DFT results

[r2SCAN meta-GGA] monoclinic Bi5Ir2O12 in C2/m: volume = 14.5 Å³ per atom
[r2SCAN meta-GGA] Ga0.35In0.65TaO4 in P2/c, disordered solid solution: volume = 11.6 Å³ per atom
[r2SCAN meta-GGA] N-Nb2O5: volume = 14.1 Å³ per atom [experiment: Nb2O5 (C2/c): volume 11.91 Å³/atom (diffraction)]
[r2SCAN meta-GGA] tetragonal C4TaTi4 in I4/m: volume = 11.4 Å³ per atom
[r2SCAN meta-GGA] Ta2Cr2C3 in C2/m: volume = 11.1 Å³ per atom
[r2SCAN+rVV10] hexagonal Ba2RhZn in P6_3/mmc: volume = 36.1 Å³ per atom
[r2SCAN meta-GGA] SrSc1.5Tb0.5S4 in Pnma, random alloy: volume = 22.5 Å³ per atom
[r2SCAN meta-GGA] V3Se2Te2 in C2/m, disordered solid solution: volume = 21.9 Å³ per atom